ferroelectric LiNbO3 (R3c), (11-20) surface, 10.3 Å film by vdW-DF-cx -> computed direct gap Eg,dir 3.148 eV; vs measured: bulk LiNbO3 (R3c): smallest direct gap 4.0 eV (single crystal, 298 K, direct transition)
GaAlO3 (gallium aluminum oxide) (R-3, rhombohedral), (0001) face, 8.9 Å film by HSE06@PBE -> computed direct gap Eg,dir 5.244 eV; vs measured: GaAlO3 (alloy, R-3c): band gap 6.45 eV (film, XPS energy-loss onset)
InAlN2 (indium aluminum nitride) (Pmn21, orthorhombic), (1 0 0) face, 4.9 Å film by DFT-PBEsol -> computed direct gap Eg,dir 0.756 eV; vs measured: Al0.5In0.5N (alloy, wurtzite, P63mc): optical gap 2.56 eV (film, sputtered on sapphire, degenerate n-type 10^20-10^21 cm-3, Burstein-Moss shifted)
Hg2MgS2Se (1 0 0) surface (I-4m2, tetragonal), 4.2 Å film by DFT-PBEsol -> computed direct gap Eg,dir 1.513 eV